Calculated properties

Compound  Symmetry  System  Theory  Calculated band-gap energy [eV]  lab value
Ge₂SnTiO₆  P4/mmm  -  DFT (PBEsol)  1.52  -
LuLaO₃  P2₁/m  under biaxial strain of +2.4% in the (100) plane  HSE06@PBE  5.74  LuLaO3 (Pnma): optical gap 5.6 eV (at an unstated temperature, on a single crystal)
beta-Y₂Si₂O₇  -  shear strain of +1.12% between the [010] and [100] directions  DFT (PBEsol)  4.74  -
Al₈GaInP₁₀  Cm  -  r²SCAN+rVV10  1.77  -